We ran r²SCAN on WCoNi2 (space group I-4m2, tetragonal) and found that its Curie Weiss temperature is -225 K.
We ran r2SCAN+U on EuAuAs (space group P6_3/mmc, hexagonal) and found that its Curie Weiss temperature is -4.4 K. As measured, it has a Curie-Weiss temperature of 5.3 K (in the basal plane, from a Curie–Weiss fit, on a single crystal).
When YMn4Si2 (space group Cmmm) is calculated with r²SCAN, the Curie Weiss temperature is -1240 K.
When BaEuMgSb2 (space group Cmc2_1, orthorhombic) is calculated with r2SCAN+U, the Curie Weiss temperature is 1.3 K.
We ran r2SCAN+U on EuNi2As2 (space group I4/mmm) and found that its Curie Weiss temperature is -20 K. In experiments on it, the Curie-Weiss temperature is -12 K.
When V3AsTe3 (space group P6_3/m, hexagonal) is calculated with r²SCAN, the Curie Weiss temperature is -8.4 K.
We ran r²SCAN on FeTaTe3 (space group P2_1/m, monoclinic) and found that its Curie Weiss temperature is -949 K.
When RbCoRhS3 (space group P2_1/m, monoclinic) is calculated with r²SCAN (remark: With all its spins parallel, the crystal lies 53 meV per spin above this order in r2SCAN, which is far more than in the model. So its spins don't follow the model, and none of these values can be relied on), the Curie Weiss temperature is 79 K.
When V2CoPt (space group P4/mmm) is calculated with r²SCAN (remark: With all its spins parallel, the crystal lies 21 meV per spin above this order in r2SCAN, which is far less than in the model. So its spins don't follow the model, and none of these values can be relied on), the Curie Weiss temperature is -165 K.
We ran r2SCAN+U on EuAu2Ge2 (space group I4/mmm, tetragonal) and found that its Curie Weiss temperature is -35 K.
When Sc2CrInC (space group P4/mmm, tetragonal) is calculated with r²SCAN, the Curie Weiss temperature is 288 K.
When YMnFeP2 (space group I-4m2, tetragonal) is calculated with r²SCAN (remark: With all its spins parallel, the crystal lies 11 meV per spin above this order in r2SCAN, which is far less than in the model. So its spins don't follow the model, and none of these values can be relied on), the Curie Weiss temperature is -337 K.